Zr11VO24 (Pmm2), +1% biaxial strain in the (001) plane | DFT (PBE) | a-axis lattice constant: 7.335 Å | b-axis length: 10.85 Å | lattice parameter c: 5.251 Å | ρ_calc: 5.714 g/cc | mean distance to the closest neighbouring atom: 2.042 Å | minimum distance from O to its nearest neighbors: 1.837 Å
MnBi2Te4, sheet | SCAN | maximum local spin moment: 4.370 μB
C2CrMnO6 (R-3, no. 148) | DFT (PBE) | density of states within about 0.2 eV of the Fermi energy: 0.340 states/eV per atom | electron spin polarization in an energy window around E_F: -100 % | maximum local spin moment: 4.458 μB
AlNbO4 (P-4m2) | HSE03 | calculated minimum vertical band gap: 3.264 eV
lithium aluminum telluride LiAlTe2 (R-3m, no. 166) | DFT (PBE) | isotropic shear modulus μ (Hill approximation): 24.67 GPa | VRH Young's modulus: 60.42 GPa | C11: 89.41 GPa | C12: 23.88 GPa | C13: 14.48 GPa | C33: 55.59 GPa
zinc cobalt oxide ZnCo4O7 (C2/c, no. 15) | PBE+U | ΔH_f: -1.29 eV per atom
thiospinel Co2NiS4 | DFT (LDA) | density of states within about 0.4 eV of the Fermi energy: 0.497 states/eV per atom
ordered Ta0.5Nb0.5Ru (P4/mmm, no. 123), (001)-plane biaxial strain: -1.6% | DFT (PBE) | density of states within about 0.2 eV of the Fermi energy: 0.830 states/eV per atom | average Fermi velocity: 4.199 10⁵ m/s
CdClHgP (Pmm2, no. 25), (010)-plane biaxial strain: +1.2% | PBEsol+D3 | electron effective mass: 0.18 mₑ
hafnium zirconium nickel boride HfZrNi6B (P4mm, no. 99) | DFT (PBE) | cell volume per atom: 12.4 Å³ per atom
ordered Sn0.25Si0.75 (P-4m2, no. 115), (110)-plane biaxial strain: -1% | GFN1-xTB (tight binding) (remark: without LO-TO splitting) | top zone-centre optical mode: 465 cm-1
B2 AuY (Pm-3m, no. 221) | PET-MAD-S 1.6 (machine-learned potential) | cell volume per atom: 23.3 Å³ per atom; vs experimental value: volume 22.54 Å³/atom (diffraction)
Sr2HfTiO6 (Amm2), -2.4% biaxial strain in the (001) plane | DFT (PBEsol) | cell volume per atom: 12.6 Å³ per atom
La-Mn-Li compound LaMn2Li3 (P6/mmm, no. 191), uniaxially strained by -1.2% along [1-100] | DFT (PBEsol) | a-axis lattice constant: 5.130 Å | lattice parameter c: 4.879 Å | ρ_calc: 3.993 g/cc | mean distance to the closest neighbouring atom: 2.724 Å | minimum distance from La to its nearest neighbors: 2.967 Å | longest La–neighbour distance in the first coordination sphere: 2.978 Å
SiC (P63mc), -0.8% biaxial strain in the (0001) plane | DFT (PBE) | a-axis lattice constant: 3.070 Å | lattice parameter c: 40.56 Å | ρ_calc: 3.218 g/cc | mean distance to the closest neighbouring atom: 1.883 Å | minimum distance from C to its nearest neighbors: 1.882 Å | longest C–neighbour distance in the first coordination sphere: 1.902 Å; vs experimental value: unstrained SiC (6H, P63mc): density 3.21 g/cm³ (calculated from cell, X-ray)
alpha′-CoFe | r2SCAN+rVV10 | density of states within about 0.2 eV of the Fermi energy: 0.348 states/eV per atom | average Fermi velocity: 6.590 10⁵ m/s | electron spin polarization in an energy window around E_F: -25.32 % | maximum local spin moment: 3.019 μB; vs experimental value: ordered moment 3 μB (B2, for Fe, ordered alloy, approximate value, polarised neutron diffraction)
lithium aluminum nickel selenide LiAlNi4Se8 (F-43m, no. 216) | WC | density of states within about 0.4 eV of the Fermi energy: 0.616 states/eV per atom
zirconium tin sulfide ZrSn3S8 (R-3m, no. 166) | HSE03 | calculated band gap: 1.30 eV
CHfSiW (R3m, no. 160), (0001)-plane biaxial strain: -2% | PET-OMAD-S (machine-learned potential) | cell volume per atom: 13.7 Å³ per atom
L10 PdPt, (001)-plane biaxial strain: -1.5% | revTPSS | min. optical phonon freq. at Γ (imag. as negative): 151.4 cm-1
MoC2 (P6222) | DFT (PBE) | density of states within about 0.2 eV of the Fermi energy: 0.355 states/eV per atom
lanthanum oxide La2O3 (R-3c, no. 167) | DFT (PBE) | ρ_calc: 6.044 g/cc | mean distance to the closest neighbouring atom: 2.410 Å | a-axis lattice constant: 6.261 Å | lattice parameter c: 15.82 Å | shortest La nearest-neighbor distance: 2.410 Å; vs experimental value: La2O3 (P-3m1): density 6.51 g/cm³ (approximate)
CaO2STi (P4/mmm, no. 123) | DFT (PBE) | cell volume per atom: 15.0 Å³ per atom
C4Ge2Si5Sn (P3m1, no. 156) | DFT (PBE) | a-axis lattice constant: 3.397 Å | lattice parameter c: 17.48 Å | ρ_calc: 4.303 g/cc | mean distance to the closest neighbouring atom: 1.990 Å | minimum distance from Sn to its nearest neighbors: 2.130 Å | longest Sn–neighbour distance in the first coordination sphere: 2.130 Å
gold copper tin antimonide Au2Cu2SnSb (I4mm, no. 107) | PET-OMat-S (machine-learned potential) | min. optical phonon freq. at Γ (imag. as negative): 26.72 cm-1
manganese bromide MnBr2, free-standing 2D crystal | DFT (PBE) | calculated band gap: 1.59 eV
cobalt palladium silicide Co3PdSi8 (Cmmm, no. 65) | BLYP | density of states within about 0.4 eV of the Fermi energy: 0.285 states/eV per atom
Co-In compound CoIn3 (P6_3/mmc, no. 194) | DFT (PBEsol) | C44: 3.91 GPa | isotropic Poisson ratio (VRH): 0.448
CNTaW (P3m1, no. 156) | optB86b-vdW (remark: doubtful) | average Fermi velocity: 4.267 10⁵ m/s
indium yttrium aluminum nitride In2YAlN4 (P3m1, no. 156) | DFT (PBE) | a-axis lattice constant: 3.527 Å | lattice parameter c: 11.30 Å | ρ_calc: 5.476 g/cc | mean distance to the closest neighbouring atom: 2.084 Å | minimum distance from In to its nearest neighbors: 2.161 Å | longest In–neighbour distance in the first coordination sphere: 2.216 Å
aluminum tantalum oxide AlTaO4 (I-4m2, no. 119), (001)-plane biaxial strain: -1% | DFT (r2SCAN) | cell volume per atom: 11.3 Å³ per atom; vs experimental value: unstrained AlTaO4 (C2/m): volume 11.73 Å³/atom (diffraction)
magnesium oxide MgO (Fm-3m, no. 225), uniaxially strained by -2.4% along [111] | DFT (LDA) | static dielectric constant κ: 9.0; vs experimental value: unstrained MgO (Fm-3m): static permittivity 9.65 (298 K, dielectric measurement)